Simulation summary

Sc<sub>2</sub>GeI<sub>2</sub> (R-3m, #166) by r2SCAN+rVV10 → volume 28.2 Å³/atom
V<sub>3</sub>Co<sub>20</sub>B<sub>6</sub> (Fm-3m, #225), compare: mixture by BEEF-vdW → formation energy in BEEF-vdW -0.220 eV per atom, spread of the formation energy over BEEF-vdW's ensemble 0.049 eV per atom, spread of the energy above the mixture of its competing phases 38 meV per atom, share of the ensemble in which it lies below the mixture of its competing phases 28 %
Cu<sub>3</sub>GeSe<sub>4</sub> (112) (I-42m, #121) by r2SCAN+rVV10 → surface energy 0.63 J/m2
scheelite-type NaTcO<sub>4</sub> (I4<sub>1</sub>/a, #88) by DFT (r2SCAN) → density 3.76 g/cm³, energy above competing phases -142 meV/atom, cohesive energy 4.88 eV/atom
jeppeite (K<sub>2</sub>Ti<sub>6</sub>O<sub>13</sub>) (C2/m, #12) by r2SCAN+rVV10 → volume 12.6 Å³/atom [experiment: volume 12.73 Å³/atom (diffraction)]
Y<sub>4</sub>HfN<sub>5</sub> (C2/m, #12) by DFT (r2SCAN) → density 7.23 g/cm³, energy above competing phases 3 meV/atom, cohesive energy 6.66 eV/atom, states at Fermi level 0.13 per eV per atom
Hf2MoO6 (P-1) by r2SCAN+U → density 9.06 g/cm³, energy above competing phases 76 meV/atom
Sr3VO6 (Cmc21) by r2SCAN, with HSE06's ε∞ → largest coupling of a longitudinal thickness vibration 1.1 %, largest longitudinal piezoelectric voltage coefficient 35.2 mV m/N, largest harvesting figure e31,f²/ε 0.4 GPa, largest coupling of a shear thickness vibration 1.0 %
CuIn<sub>2</sub>AsTe<sub>2</sub> (I-4m2, #119) by DFT (r2SCAN) → free path beyond which half of the heat is carried at 300 K by the Boltzmann equation in r2SCAN 118.4 nm, share of the heat-carrying phonons' scattering that is by four-phonon collisions at 300 K by the Boltzmann equation in r2SCAN 16.2 %
YPtGa<sub>5</sub> (P4/mmm, #123) by DFT (r2SCAN) → volume 18.4 Å³/atom
Ca3LaCr2Ti2O12 (P1) by r2SCAN+U → shear modulus 107 GPa, Young's modulus 269 GPa
perovskite KVF<sub>3</sub> (Pm-3m, #221) by DFT (r2SCAN) → volume 14.0 Å³/atom [experiment: volume 14.10 Å³/atom (diffraction)]